First-principles data

Within r²SCAN+U, CaMnP2O8 in #12 is found to have a largest local spin moment inside an integration sphere of 2.55 μB.
Within r²SCAN+U, VNpNa2O6 in #12 is found to have a largest local spin moment inside an integration sphere of 0.99 μB.
LiLa2RuO6 in P21/c was studied in r²SCAN, where its largest local spin moment inside an integration sphere equals 1.55 μB and its relative energy of the lowest-lying non-altermagnetic spin structure (lowest altermagnet taken as zero) equals -2.1 meV per magnetic atom. In the lab, it shows an ordered moment of 2.2 μB (powder, for Ru, neutron diffraction).
Within r²SCAN+U, VMgP2O7 in #2 is found to have a largest local spin moment inside an integration sphere of 2.27 μB.
AuUGe in #194 was studied in r²SCAN, where its largest local spin moment inside an integration sphere equals 2.56 μB and its relative energy of the lowest-lying non-altermagnetic spin structure (lowest altermagnet taken as zero) equals -99 meV per magnetic atom.
Co2Y2B2CN in #99 was studied in r²SCAN, where its largest local spin moment inside an integration sphere equals 0.69 μB.
CoVZr in #38 was studied in r²SCAN, where its largest local spin moment inside an integration sphere equals 0.82 μB.
Within r²SCAN, CaFeTa2N4 in Cmcm is found to have a largest local spin moment inside an integration sphere of 1.86 μB.